* β-Si3N4 in P63/m: GFN1-xTB (tight binding) total energy with respect to the Fd-3m structure -68.29 meV per atom
* 2H-YCuO2 in P63/mmc: GGA-PBEsol lowest zone-centre optic mode frequency (negative when imaginary) 37.52 cm^-1, mean clamped-ion dielectric constant 5.068, directionally averaged long-wavelength refractive index 2.251, birefringence Δn (n_e − n_o) -0.135
* tetragonal Ge1 Mg1 O2 in P4mm, 6 GPa: HSE06@PBE (remark: doubtful: the step to a band edge, which was taken from another method's bands, may not hold here) computed smallest valence-to-conduction band gap at the same k-point 2.140 eV
* SiO2 in Pna21, +3% uniaxial strain along [001]: GGA-PBE reciprocal of the direction-averaged inverse hole effective mass 2.232 m_e, energy difference ΔE with respect to the unstrained lattice 2.476 meV per atom, σ (uniaxial, tension positive) 1.986 GPa
* In3GaN4 in P-43m: PET-OMat-S (machine-learned potential) hardness (Vickers, empirical estimate) 9.933 GPa, longitudinal sound velocity v_l (polycrystalline) 5.745 km s⁻¹, transverse elastic wave velocity in the polycrystal 3.170 km s⁻¹, Debye temperature Θ_D from the average sound velocity 427.3 K
* Bi2 Pb1 Te4, 2D slab: GGA-PBE enthalpy of formation -0.28 eV/atom
* Pb2Cd3S4Se in Imm2, +1.5% biaxial strain in the (001) plane, other dimensions held: PET-MAD-S 1.6+D3(BJ) (machine-learned potential) energy difference ΔE with respect to the unstrained lattice 3.618 meV per atom, average in-plane stress (tensile positive) 1.292 GPa
* monoclinic As3 Ga4 P1 in Cm: PW91 mean atomic volume 23.3 A^3/atom
* Al3B4N6P in Imm2, +3% biaxial strain in the (100) plane, other dimensions held: MACE-MPA-0 (machine-learned potential) energy difference ΔE with respect to the unstrained lattice 26.05 meV per atom, average in-plane stress (tensile positive) 15.33 GPa
* orthorhombic Pd1 Pt1 in Imma: r²SCAN (remark: doubtful) DOS near E_F (about ±0.4 eV) 1.514 states/eV per atom
* orthorhombic Co1 Fe1 in Cmmm: GGA-PBEsol DOS near E_F (about ±0.2 eV) 0.854 states/eV per atom, mean magnitude of the group velocity on the Fermi surface 3.700 10⁵ m/s, spin polarization near the Fermi level -63.51 %, largest local spin magnetic moment μ_spin 2.603 Bohr magnetons, total energy with respect to the P2/c structure -12.63 meV per atom [experimental value: Co1 Fe1 (Pm-3m): ordered moment 2.9 μB (for Fe)]
* MnSbO3F in P21/c: PBE+U enthalpy of formation -2.12 eV/atom
* trigonal Mo1 Se6 Te2 W3 in P3m1, ε_biax = +0.75% in the (0001) plane: PBE+D3(BJ) mean atomic volume 21.1 A^3/atom
* rhombohedral Fe1 Ni1 in R-3m: GGA-PBEsol mean atomic volume 10.8 A^3/atom [experimental value: Fe1 Ni1 (P4/mmm): volume 11.49 Å³/atom (diffraction)]
* tetragonal PbTiO3: GGA-PBE mean atomic volume 14.1 A^3/atom [experimental value: volume 12.66 Å³/atom (90 K, diffraction)]
* rhombohedral Na1 O2 W1 in R-3m: TPSS (remark: doubtful: it includes the strain energy of another functional's geometry) enthalpy of formation -1.55 eV/atom
* rhombohedral C5 Nb2 Ta3 in R3m: PET-OMAD-S (machine-learned potential) (remark: without LO-TO splitting) top zone-centre optical mode 683 cm^-1
* orthorhombic As4 Cs1 Fe4 K1 in Cmmm, uniaxial strain ∥ [100]: -2.25%: GGA-PBE mean atomic volume 21.0 A^3/atom
* hexagonal Cs2 N2 O1 Zn3 in P6/mmm: GGA-PBE computed E_g 0.00 eV
* monoclinic As1 Ga1 In1 P1 in Cm: HSE03 (remark: doubtful: it includes the strain energy of another functional's geometry) total-energy difference E − E(ordered Pmc21) 11.56 meV per atom
* antiperovskite Sc3InB in Pm-3m, at 6 GPa: LAK mean atomic volume 19.8 A^3/atom [experimental value: Sc3InB (Pm-3m) at ambient pressure: volume 18.96 Å³/atom (diffraction)]
* orthorhombic O3 Si1 Zn1 in Ibam, uniaxial strain ∥ [100]: -0.75%: r²SCAN mean atomic volume 13.9 A^3/atom [experimental value: unstrained O3 Si1 Zn1 (C2/c): volume 11.05 Å³/atom (diffraction)]
* cubic N3 P1 Y4 in Pm-3m: optB88-vdW enthalpy of formation -1.82 eV/atom
* tetragonal Hf1 O6 Sn1 Sr2 in I4/m, uniaxial strain ∥ [110]: -3%: r²SCAN (remark: doubtful) effective mass of electrons 0.40 m_e
* trigonal Si5 Sn1 in P31m: GGA-PBE (remark: doubtful: the gap is so narrow that the bands may be inverted) reciprocal of the direction-averaged inverse hole effective mass 0.207 m_e
* orthorhombic Co2 Mo1 W1 in Cmmm, fixed TaMoCo2 cell: GGA-PBEsol average distance from each atom to its closest neighbor 2.622 Å, average of the 12 shortest interatomic distances from the W site 2.641 Å
* hexagonal Ag1 Au2 In1 Sn1 in P-6m2: GGA-PBEsol mean atomic volume 21.8 A^3/atom
* monoclinic Ge2 N8 Si3 Sn1 in C2: revPBE+D3(BJ) (remark: doubtful) reciprocal of the direction-averaged inverse hole effective mass 1.385 m_e
* trigonal Hg2 S1 Te1 in P3m1: PET-MAD-S 1.6+D3(BJ) (machine-learned potential) mean atomic volume 30.1 A^3/atom
* monoclinic Hf1 Si4 Ti1 in P2/c: GGA-PBE enthalpy of formation -0.52 eV/atom
* orthorhombic Ca1 F3 Li1 in Cmcm: GGA-PBEsol (remark: doubtful: it includes the strain energy of another functional's geometry) enthalpy of formation -3.33 eV/atom
* tetragonal Ge2 Sn1 Zr1 in P-4m2: GGA-PBE (remark: without LO-TO splitting) top zone-centre optical mode 224 cm^-1